[r²SCAN+U] monoclinic copper(II) oxide: spin moment of Cu = 0.64 μB; vs experimental value: ordered moment 0.65 μB (for Cu)
[optB88-vdW] skutterudite CeFe4P12: formation energy = -0.7 eV/atom
[vdW-DF2] SrBi2O6 (P-31m): calculated band gap = 0.7 eV; vs experimental value: optical gap 2.0 eV (diffuse reflectance)
[revPBE+D3] rhombohedral bismuth triselenide: isotropic shear modulus = 27.2 GPa, isotropic Young's modulus = 67.6 GPa, isotropic Poisson's ratio = 0.243, elastic constant C11 = 91.5 GPa, elastic constant C12 = 23.5 GPa, elastic constant C13 = 29.4 GPa; vs experimental value: Bi2Se3 (R-3m): Young's modulus 70 GPa (film, on c-plane sapphire, approximate, Berkovich nanoindentation)
[LC-ωPBE] trigonal EuMg2Sb2 (P-3m1, trigonal), on the r2SCAN+rVV10 structure: calculated least direct gap = 6.01 eV
[r2SCAN meta-GGA] hexagonal CsTi3Bi5 (P6/mmm, hexagonal): formation energy = -0.4 eV/atom
[rVV10] hexagonal Ta4AlC3 (P6_3/mmc, hexagonal): bulk modulus = 231 GPa; vs experimental value: bulk modulus 261 GPa (high-pressure X-ray diffraction)
[r²SCANh, Reuss's bound, as under hydrostatic pressure] brucite magnesium dihydroxide: bulk modulus = 47 GPa; vs experimental value: bulk modulus 39.6 GPa (brucite)
[vdW-DF-cx] layered perovskite SRO214: formation energy = -2.3 eV/atom
[PBE0] tetragonal HfAu2 (I4/mmm, tetragonal): volume = 18 Å³/atom
[optB88-vdW] zincochromite (zinc chromite) (remark: in its own antiferromagnetic order): net magnetic moment = 0.0 μB/atom
[G0W0 and the Bethe-Salpeter equation, for the lowest exciton, which may be dark or indirect] monoclinic CsBa2SnS4Cl (P2_1/c, monoclinic), on the r2SCAN+rVV10 structure: calculated optical gap = 3.78 eV; vs experimental value: CsBa2SnS4Cl (α, monoclinic): band gap 2.6 eV
[LAK] chalcopyrite silver aluminum diselenide: formation energy = -0.8 eV/atom
[r2SCAN meta-GGA] rutile GeO2 (P42/mnm): lattice constant a = 4.416 Å, lattice constant c = 2.877 Å; vs experimental value: a = 4.396 Å (298 K, X-ray powder diffraction)
[PBE+D3] monoclinic GdCd4O(BO3)3 (Cm, monoclinic): lattice constant a = 7.963 Å, lattice constant b = 15.784 Å, lattice constant c = 3.540 Å, cell angle β = 100.10 degrees
[DFT-LDA] B2 YMg (Pm-3m, cubic): formation energy = -0.1 eV/atom; vs experimental value: formation enthalpy -25.2 kJ/mol (powder)